Simulation summary

Measurements on SnNi2Zr2 (P4/mbm) find a volume of 17.05 Å³/atom (diffraction). According to r2SCAN, SnNi2Zr2 [P42/mnm] has an atomic volume of 17.0 Å³/atom.